Simulation summary

[r²SCAN] GaB5N3P3 in Cm: E_f = -0.2 eV per atom
[r²SCAN] SnPd3Te2Se6 in P1: mean atomic volume = 23 Å³/atom
[r²SCAN+D3(BJ)] C3S8 in P-1, #2, external pressure of 1.5 GPa (remark: without LO-TO splitting): highest optical phonon frequency at Γ = 1445 1/cm
[GGA-PBEsol] copper indium sulfide (CuInS2) in P1, #1 (remark: doubtful: it relaxed to a cell whose proportions differ from the given one's by over 8%): mean atomic volume = 21 Å³/atom [measured: CuInS2 (I-42d): volume 21.20 Å³/atom (diffraction)]
[LDA] carbon ditelluride (CTe2) in Pnma, #62: calculated E_g^dir = 0.980 eV
[HSE06] In5MnYb in P4/mmm, #123 (remark: doubtful): spin polarisation near the Fermi level = 0.33 %
[LDA] carbon disulfide (CS2) in Cmce, #64, external pressure of 1 GPa (remark: without LO-TO splitting): highest optical phonon frequency at Γ = 1552 1/cm [measured: CS2 (Cmce) at ambient pressure: highest zone-centre phonon 1530 cm⁻¹ (ATR infrared)]
[PBEsol+D3(BJ)] AsIn3Sb2 in P-3m1, #164, P3m1 site ordering, fraction of unlike pairs = 17% (remark: doubtful: a label or description may not fit the structure that was computed): calculated energy gap = 0.0 eV
[r²SCAN+SOC] S4Sn3Zn in R-3m, #166: calculated energy gap = 0.0 eV
[MS1] calcium astatide (CaAt2) in P-3m1, #164, +3% biaxial strain in (0001), no Poisson relaxation: calculated E_g^dir = 3.471 eV
[r²SCAN] AgNi2Ru4 in Imm2, #44: density of states within about 0.2 eV of the Fermi energy = 0.971 states/eV per atom
[rev-vdW-DF2] As2La2SSc4 in Cm, #8: density of states within about 0.2 eV of the Fermi energy = 0.967 states/eV per atom
[HSE06] Ga2SeTe2 in R3m, on the lattice of Sb2SeTe2 (remark: doubtful: a control may not isolate what it is meant to, or may not be quite as described): calculated energy gap = 0.0 eV [measured: unstrained Ga2SeTe2 (defect zincblende, vacancies without long-range order, F-43m): band gap 1.27 eV (optical transmission and reflectance)]
[GGA-PBEsol] La3Cu in Imm2: density of states within about 0.2 eV of the Fermi energy = 1.057 states/eV per atom, mean Fermi speed = 2.678 10⁵ m/s, energy relative to the Pnma phase = 23.73 meV per atom
[vdW-DF-cx] CdFe5 in Cmmm, #65, lattice parameters set to Fe5Zn values: density of states within about 0.2 eV of the Fermi energy = 0.829 states/eV per atom, spin polarisation near the Fermi level = -10.18 %, maximum local spin moment = 2.257 Bohr magnetons
[r²SCAN] ZrTiV3Pt in R3m: mean atomic volume = 16 Å³/atom
[rVV10] C10H8N2O2Se in P-1, #2: lowest Γ-point phonon frequency excluding acoustic modes (imaginary reported as negative) = 39.13 1/cm
[r²SCAN+rVV10] HgMn3Se3Te in P3m1, #156, magnetic moments reversed on every other (11-20) plane: mean atomic volume = 27 Å³/atom
[revPBE0] GeBi6Te10 in R-3m, -3.6% biaxial strain in the (0001) plane: calculated E_g^dir = 1.883 eV
[r²SCAN] S6SeSn7 in R-3, #148, (11-20) plane strained biaxially by +1.5%: ΔE vs. the undeformed cell = 2.931 meV per atom, mean in-plane stress σ_∥ (positive = tensile) = 1.241 GPa
[HSE06] CaCl6Li2Pb in R3, #146: calculated E_g^dir = 5.277 eV
[GGA-PBEsol] MgTiF6 in P-31c, +3% uniaxial strain along [0001]: ΔE vs. the undeformed cell = 3.240 meV per atom, uniaxial normal stress (compression negative) = 2.833 GPa
[LDA] Al2Cu2Te6Zn in P1, #1: calculated energy gap = 0.0 eV
[EAM (force field)] Mg3Pt12W in P4/mmm, #123: K_0 = 200 GPa
[r²SCAN] wurtzite ZnO in P63mc, +2.4% biaxial strain in the (10-10) plane: electron effective mass m* = 0.18 m_e [measured: unstrained ZnO (hexagonal, P63mc): electron mass 0.27 m_e (300 K)]
[rev-vdW-DF2] As5Ga in Cc, #9, external pressure of 6 GPa: density of states within about 0.4 eV of the Fermi energy = 0.317 states/eV per atom
[HSE06] CdHgMgS4Zn in I-4, #82: calculated E_g^dir = 2.364 eV
[PET-MAD-S 1.6 (machine-learned potential)] SrSb4 in P21/c: K_0 = 27 GPa
[LDA] S6Se2Sn3W in Pm, #6: density of states within about 0.4 eV of the Fermi energy = 0.210 states/eV per atom
[SevenNet-0+D3(BJ) (machine-learned potential)] orthorhombic chromium(II) iodide (remark: doubtful: it relaxed to a cell whose proportions differ from the given one's by over 8%): mean atomic volume = 30 Å³/atom [measured: volume 33.43 Å³/atom (diffraction)]
[HSE06] Cs2H5In in P4/mmm, #123, +2% strain applied along the [110] axis: mean lateral strain ε_lat = -0.578 %
[HSE06] Mg2ZnS2Te in P3m1, on the lattice of Mg2SnS2Te: calculated energy gap = 0.5 eV